DFT results

LDA run on MnP(100) surface (Pnma), 7.7-Å-thick slab finished: computed band gap Eg = 0.0 eV [observed: bulk MnP (Pnma): band gap 0 eV (a metal, no gap)]
LDA run on NiSn(110) surface (Pnma), 9.6-Å-thick slab finished: computed band gap Eg = 0.0 eV
LDA run on PaC2(001) surface (I4/mmm), 9.1-Å-thick slab finished: computed band gap Eg = 0.0 eV
LAK run on Pb6S5Se (C2/m), (100) surface, 12.8 Å film finished: computed band gap Eg = 1.6 eV
PBEsol run on LiTaO3(100) surface (Cmcm), 6.6-Å-thick slab finished: computed band gap Eg = 4.3 eV [observed: bulk LiTaO3 (R3c): band gap 4.8 eV]
LDA run on chalcopyrite CuInSe2(110) surface, 4.1-Å-thick slab finished: computed band gap Eg = 1.1 eV [observed: bulk CuInSe2 (chalcopyrite, I-42d): band gap 1.04 eV (300 K)]
HSE06 run on ordered W0.5Mo0.5S0.5Te1.5 (C2/m) finished: computed band gap Eg = 0.9 eV
PBE0@PBE run on rock-salt RbBr (Fm-3m), (110) surface, 9.9 Å film finished: computed band gap Eg = 5.6 eV [observed: bulk RbBr (NaCl structure, Fm-3m): band gap 7.2 eV]